DFT results

Formula, Symmetry, Case, Theory, Remark, Result, measured
Au2CuSnTe4, "I-42m, tetragonal", -, PBEsol, -, lattice constant a 6.147 Å; lattice constant c 12.53 Å, -
BaSrCu, P1, "Zn substituting for Cu (site 2 of 2), 1 in 12", PBEsol, -, lattice constant a 4.326 Å; lattice constant b 7.435 Å; lattice constant c 8.031 Å; mean distance from the doped site to its 2 nearest neighbours 2.467 Å; change in volume per atom 0.230 %, -
Mg3Ni5O8, "R-3m, rhombohedral", "substitutional Al on the Ni site (site 1 of 3), 1 in 10", r2SCAN, not the ground state, lattice constant a 5.931 Å; lattice constant c 14.39 Å; mean distance from the doped site to its 6 nearest neighbours 1.937 Å; change in volume per atom -0.425 %, -
MnCo2CuN, P2/m, -, PBEsol, -, lattice constant a 3.683 Å; lattice constant b 3.682 Å; lattice constant c 3.721 Å, -
Co19PdB8P4, C2/m, -, r2SCAN, -, lattice constant a 7.695 Å; lattice constant b 9.999 Å; lattice constant c 7.717 Å, -
In4TeS3, "Pm, monoclinic", -, r2SCAN, -, lattice constant a 4.909 Å; lattice constant b 4.086 Å; lattice constant c 10.89 Å; β of the conventional cell 91.35 °, -
Mg3Sn2ZnO6, "Pm, monoclinic", "substitutional F on the O site (next to 1 Mg and 3 Sn), 1 in 24", rVV10, -, lattice constant a 3.571 Å; lattice constant b 4.262 Å; lattice constant c 10.74 Å; mean distance from the doped site to its 4 nearest neighbours 2.434 Å; change in volume per atom 2.164 %, -
tetragonal SrTiO3, I4/mcm, "Na substituting for Ti, 1 in 8", r2SCAN, -, lattice constant a 5.561 Å; lattice constant c 7.936 Å; mean distance from the doped site to its 6 nearest neighbours 2.142 Å; change in volume per atom 2.962 %, -
ZrPt3S3Se5, Pm, "P substituting for S (next to 2 Pt and 1 Zr), 1 in 6", r2SCAN+D3(BJ), -, lattice constant a 6.252 Å; lattice constant b 3.686 Å; lattice constant c 10.89 Å; mean distance from the doped site to its 3 nearest neighbours 2.485 Å; change in volume per atom -3.690 %, -
Cd4HgTeSSe3, "Pm, monoclinic", -, PBEsol, "doubtful: the k-mesh, or the interpolation on it, may be too coarse", lattice constant a 7.512 Å; lattice constant b 4.336 Å, -
Ta4Cu3, "P6/mmm, hexagonal", -, r2SCAN, -, lattice constant a 4.925 Å; lattice constant c 5.045 Å; density 14.33 g/cm³; mean distance to the nearest neighbour 2.567 Å; mean distance from Ta to its 14 nearest neighbours 2.918 Å, -
MgRh2BiO6, "R3, rhombohedral", "substitutional C on the O site (3-fold site), 1 in 24", r2SCAN, -, lattice constant a 5.412 Å; lattice constant c 13.60 Å; change in volume per atom 1.051 %, -
GdTe3, -, "substitutional Se on the Te site (6-fold site) in a sheet, 1 in 24", PBEsol, -, lattice constant a 4.272 Å; height between the outermost atoms 9.095 Å; mean distance from the doped site to its 6 nearest neighbours 3.008 Å; change in area per atom -0.941 %, -
BaPt, "P63/mmc, hexagonal", -, r2SCAN, -, lattice constant a 5.073 Å; lattice constant c 5.462 Å; density 9.068 g/cm³; mean distance to the nearest neighbour 2.981 Å; shortest distance between two atoms 2.731 Å, "a = 5.057, c = 5.42 Å (293 K, diffraction)"
Ba2RuInO6, "Fm-3m, cubic", "substitutional N on the O site, 1 in 18", r2SCAN, not the ground state, lattice constant a 8.229 Å; mean distance from the doped site to its 2 nearest neighbours 2.023 Å; change in volume per atom 0.478 %, -
PbRu2TiO6, "R3, rhombohedral", "substitutional Sn on the Pb site, 1 in 4", r2SCAN, -, lattice constant a 5.324 Å; lattice constant c 14.20 Å; mean distance from the doped site to its 3 nearest neighbours 2.050 Å; change in volume per atom -1.138 %, -
Mg3Zn4S2Se5, "R3m, rhombohedral", "substitutional Sb on the S site (next to 4 Zn), 1 in 6", HSE06, -, lattice constant a 4.084 Å; lattice constant c 69.62 Å; mean distance from the doped site to its 4 nearest neighbours 2.643 Å; change in volume per atom 1.945 %, -
cinnabar-type HgSe, -, -, r2SCAN, -, lattice constant a 4.417 Å; lattice constant c 9.911 Å, -
Zn2SbNi3O8, R-3m, -, r2SCAN, not the ground state, lattice constant a 5.897 Å; lattice constant c 14.86 Å, -
AcOH, "F-43m, cubic", "substitutional N on the O site, 1 in 8", r2SCAN, -, lattice constant a 5.909 Å; mean distance from the doped site to its 4 nearest neighbours 2.576 Å; change in volume per atom 0.411 %, -
NiAgCu5, "R3m, rhombohedral", -, r2SCAN, -, lattice constant a 2.594 Å; lattice constant c 44.01 Å; density 9.408 g/cm³; mean distance to the nearest neighbour 2.518 Å; shortest distance between two atoms 2.474 Å, -
B-V2O5, -, "substitutional Ni on the vanadium site, 1 in 8", HSE06, -, lattice constant a 11.76 Å; lattice constant b 4.649 Å; lattice constant c 5.281 Å; mean distance from the doped site to its 3 nearest neighbours 1.838 Å; change in volume per atom -2.046 %, -
Rb3MgH5, I4/mcm, "Na substituting for Rb (8-fold site), 1 in 12", HSE06, -, lattice constant a 7.876 Å; lattice constant c 12.32 Å; change in volume per atom -1.525 %, -
InAl4P5, "Cm, monoclinic", "substitutional Mg on the In site, 1 in 5", r2SCAN, -, lattice constant a 13.05 Å; lattice constant b 3.901 Å; lattice constant c 9.642 Å; mean distance from the doped site to its 4 nearest neighbours 2.510 Å; change in volume per atom -0.212 %, -
AgIn3P2Se2, P-4m2, -, r2SCAN, -, lattice constant a 4.195 Å; lattice constant c 12.23 Å, -
L12 TmIn3, -, -, PBEsol, -, lattice constant a 4.556 Å; density 9.012 g/cm³; mean distance to the nearest neighbour 3.222 Å; shortest distance between two atoms 3.222 Å, a = 4.561 Å (ordered Cu3Au type)
PbRu2ZrO6, "R3, rhombohedral", "substitutional Ag on the Pb site, 1 in 4", r2SCAN, -, lattice constant a 5.456 Å; lattice constant c 14.04 Å; mean distance from the doped site to its 3 nearest neighbours 2.247 Å; change in volume per atom -1.276 %, -
W2S3Se, "P1, triclinic", -, r2SCAN+D3(BJ), -, lattice constant a 5.543 Å; lattice constant b 6.399 Å; lattice constant c 6.568 Å, -
GaAlP2, "C2/m, monoclinic", "substitutional As on the P site (next to 2 Al, 1 Ga and 1 P), 1 in 16", r2SCAN, -, lattice constant a 13.12 Å; lattice constant b 3.862 Å; lattice constant c 6.690 Å; mean distance from the doped site to its 4 nearest neighbours 2.423 Å; change in volume per atom 0.753 %, -
HfIrGa5, "P4/mmm, tetragonal", "substitutional Ge on the Ga site (12-fold site), 5% Ge", r2SCAN, -, lattice constant a 4.240 Å; lattice constant c 6.585 Å; mean distance from the doped site to its 12 nearest neighbours 2.921 Å; change in volume per atom 0.346 %, -
BaCo2S3, "Cmcm, orthorhombic", "substitutional As on the S site (4-fold site), 1 in 12", r2SCAN, -, lattice constant a 8.578 Å; lattice constant b 10.93 Å; lattice constant c 5.275 Å; mean distance from the doped site to its 4 nearest neighbours 2.286 Å; change in volume per atom -5.190 %, -
LaAg5F8, I-4m2, "Cu substituting for Ag (site 2 of 2), 1 in 10", r2SCAN, -, lattice constant a 7.689 Å; lattice constant c 7.169 Å; mean distance from the doped site to its 4 nearest neighbours 2.088 Å; change in volume per atom -0.964 %, -